DFT results

DFT (r2SCAN) predicts that As1 Bi1 Lu2 (R-3m, No. 166) ((0001) plane strained biaxially by +2.4%) has an average DOS within approximately ±0.2 eV of the Fermi level of 0.124 states/eV per atom, a strain energy of 11.73 meV/atom and a mean in-plane stress σ∥ (positive = tensile) of 2.883 GPa.
HISS gives ScTiRh (P4/nmm) (on the lattice of ScTiCu) an average DOS within approximately ±0.2 eV of the Fermi level of 0.327 states/eV per atom.
r2SCAN+D3(BJ) gives C3 W4 (I4/mmm, No. 139) an average DOS within approximately ±0.2 eV of the Fermi level of 0.364 states/eV per atom.
AM05 gives CoAl3 (P4/mmm) (on the lattice of TiAl3) an average DOS within approximately ±0.2 eV of the Fermi level of 0.490 states/eV per atom and a mean Fermi velocity ⟨vF⟩ of 5.861 10⁵ m/s.
mBEEF predicts that C1 Ge2 Pb1 Si2 (P3m1, No. 156) (+3% biaxial strain in (11-20), no Poisson relaxation) has an average DOS within approximately ±0.2 eV of the Fermi level of 0.047 states/eV per atom, a strain energy of 20.34 meV/atom and a mean in-plane stress σ∥ (positive = tensile) of 5.297 GPa.
hybrid DFT (HSE06) gives Sc2AgGa (P4/mmm) an average DOS within approximately ±0.2 eV of the Fermi level of 0.569 states/eV per atom.
TM predicts that Ni1 Pt1 (R-3m, No. 166) (cell parameters taken from CuNi) has an average DOS within approximately ±0.2 eV of the Fermi level of 0.957 states/eV per atom, a mean Fermi velocity ⟨vF⟩ of 4.560 10⁵ m/s, a spin polarization near EF of -49.74 % and a maximum local spin moment of 0.675 μB. As measured, unstrained Ni0.5Pt0.5 (alloy, Fm-3m) has an ordered moment of 0.28 μB (for Ni, magnetic diffuse neutron scattering).
hybrid DFT (HSE06) gives Ag1 Li1 Rh4 (Pmmm, No. 47) (shear strain of +1.2% between the [010] and [001] directions) an average DOS within approximately ±0.2 eV of the Fermi level of 0.653 states/eV per atom, a strain energy of 0.593 meV/atom and a shear stress σs of 1.127 GPa.
TASK predicts that BaRhCoSb2 (I-4m2) has an average DOS within approximately ±0.2 eV of the Fermi level of 0.461 states/eV per atom, a spin polarization near EF of 6.63 % and a maximum local spin moment of 1.751 μB.
HSE12s predicts that Au1 Ti3 (P4/mmm, No. 123) has an average DOS within approximately ±0.2 eV of the Fermi level of 0.574 states/eV per atom and a mean Fermi velocity ⟨vF⟩ of 2.796 10⁵ m/s.
AM05 predicts that V3HfCN3 (I4mm) (on the lattice of Ti3HfCN3) has an average DOS within approximately ±0.2 eV of the Fermi level of 0.852 states/eV per atom, a spin polarization near EF of 11.01 % and a maximum local spin moment of 0.323 μB.
DFT-PBEsol gives Ir1 W1 (P4/mmm, No. 123) an average DOS within approximately ±0.2 eV of the Fermi level of 0.434 states/eV per atom, a mean Fermi velocity ⟨vF⟩ of 7.989 10⁵ m/s, a direction-averaged Drude plasma frequency of 7.383 eV, a Drude plasma frequency for light polarized in the basal plane of 7.648 eV, a c-axis Drude plasma frequency of 6.821 eV and a direction-averaged ρλ of 7.973 10⁻¹⁶ Ω m².
rVV10 predicts that HfNbPtS6 (P3m1) has an average DOS within approximately ±0.2 eV of the Fermi level of 0.301 states/eV per atom.
r2SCAN+D3(BJ) predicts that Cu1 Eu2 Zn1 (R3m, No. 160) has an average DOS within approximately ±0.2 eV of the Fermi level of 0.976 states/eV per atom, a mean Fermi velocity ⟨vF⟩ of 2.726 10⁵ m/s, a spin polarization near EF of 48.97 %, a Voigt–Reuss–Hill shear modulus of 5.22 GPa, an E_Hill of 14.70 GPa and a C11 of 50.33 GPa.
DFT-PBEsol gives Cd2 O1 Te1 (I-42d, No. 122) ((001) plane strained biaxially by +3%) an average DOS within approximately ±0.2 eV of the Fermi level of 0.169 states/eV per atom, a strain energy of 3.687 meV/atom and a mean in-plane stress σ∥ (positive = tensile) of 0.788 GPa.
DFT (r2SCAN) predicts that Ge2 Ni6 Si1 (P-62m, No. 189) (+2% biaxial strain in (0001), no Poisson relaxation) has an average DOS within approximately ±0.2 eV of the Fermi level of 0.333 states/eV per atom.